Simulation summary

formula, space group, system, theory, remark, result, expt.
AlBNSb, R3m, on the lattice of AlBNAs, PBEsol, -, ⟨d_NN⟩ 1.776 Å; ⟨d⟩ from the Sb site to its 3 NNs 2.137 Å, -
Zr2CaSr2O7, I4mm, -, SevenNet-0 (machine-learned potential), without LO-TO splitting, highest optical phonon frequency at Γ 738 cm⁻¹, -
α-FePO4, P3121, -, PET-OMat-S (machine-learned potential), not the ground state, volume 15.0 Å³ per atom, volume 13.73 Å³/atom (diffraction)
Mo4S7Se, P3m1, -, HSE06, -, "computed direct gap E_g,dir 1.828 eV", -
VTa3O10, Pm, -3% (001) biaxial strain, PBE+U, -, "computed direct gap E_g,dir 1.979 eV", -
Zn2Cd2Se3Te, Cm, "under biaxial strain of -4.5% in the (001) plane, other dimensions fixed", r2SCAN, -, half-trace of the in-plane stress tensor (compression negative) -6.302 GPa, -
TaRuCN, P63mc, at the lattice parameters of RuMoCN, r2SCAN, -, ⟨d_NN⟩ 2.058 Å; ⟨d⟩ from the Ta site to its 6 NNs 2.191 Å, -
Sn3Cu2AuNi6, Immm, +1% (100) biaxial strain, PBEsol, -, DOS within ~0.4 eV of E_F 0.546 states/eV per atom; strain energy E_s 1.936 meV/atom; half-trace of the in-plane stress tensor (compression negative) 2.293 GPa, -
Cd2CaP2, P-3m1, "ε_[11-20] = +0.8%, uniaxial", PBE, -, "computed direct gap E_g,dir 0.917 eV", "unstrained Cd2CaP2 (P-3m1): band gap 1.58 eV (powder, photoluminescence)"
RbAsF6 (rubidium hexafluoroarsenate), R-3, -, PBE+D3(BJ), -, volume 16.5 Å³ per atom, -
Zr2TiHfO8, Immm, at the lattice parameters of HfTiGe2O8, B3LYP, -, "computed direct gap E_g,dir 5.005 eV", -
SnCu2Tl2S4, Ibam, -, PBEsol, -, maximum distance from S to its first-shell neighbors 2.472 Å, -
MoTi2N3, P-3m1, -, PBE, -, DOS within ~0.2 eV of E_F 0.509 states/eV per atom, -
CuAgCl2, P3m1, -, GFN1-xTB (tight binding), -, CBM effective mass 0.69 m_e, -
ZrTiO4, Cm, "+3% biaxial strain in the (001) plane, other dimensions held", PET-OMat-S+D3(BJ) (machine-learned potential), doubtful, strain energy E_s 26.38 meV/atom; half-trace of the in-plane stress tensor (compression negative) 9.491 GPa, -
ordered MnS0.5Te0.5, Pm, "ε_[100] = +1.5%, uniaxial", PET-OMat-S (machine-learned potential), doubtful: it relaxed to a cell whose proportions differ from the given one's by over 8%, volume 26.5 Å³ per atom, -
BaAu5, P6/mmm, -, PBEsol, -, crystal density 14.46 g/cm^3; ⟨d_NN⟩ 2.886 Å; a-axis lattice constant 5.742 Å; ⟨d⟩ from the Ba site to its 18 NNs 3.540 Å, "a = 5.69, c = 4.54 Å (CaZn5 type)"
NiCu2O3, P42/mmc, -, PBE, -, a-axis lattice constant 2.906 Å; lattice parameter c 15.46 Å; crystal density 5.946 g/cm^3; ⟨d_NN⟩ 1.929 Å; minimum distance from Ni to its nearest neighbors 1.901 Å; maximum distance from Ni to its first-shell neighbors 1.901 Å, -
Ca2SrF6, P-3m1, -, SevenNet-l3i5 (machine-learned potential), -, minimum optical phonon frequency ω_min at the Γ point (imaginary modes negative) 89.82 cm⁻¹, -
AgCuS (silver copper sulfide), Cmcm, -, PBEsol, doubtful: the gap is so narrow that the bands may be crossed or inverted, "computed direct gap E_g,dir 0.294 eV", "AgCuS (room-temperature orthorhombic (beta), Cmc21): band gap 1.25 eV (powder, 300 K, diffuse reflectance)"
PbSnO2S, P4/mmm, at 3 GPa, TPSS, -, computed band-gap energy 0.00 eV, -
PbSi2N4, P21/m, -, PBEsol, -, CBM effective mass 0.41 m_e, -
Fe (iron), I4/mmm, -, PW91, -, net spin moment 0.00 Bohr magnetons per atom, "Fe (bct, I4/mmm): saturation moment per atom 2.2 μB (40 K, 0.8 nm film on MgO(001), Au capped, polarised neutron reflection)"
Cu2NiCo2, R3m, "under biaxial strain of -1.5% in the (0001) plane, other dimensions fixed", EAM (force field), -, strain energy E_s 6.145 meV/atom; half-trace of the in-plane stress tensor (compression negative) -5.989 GPa, -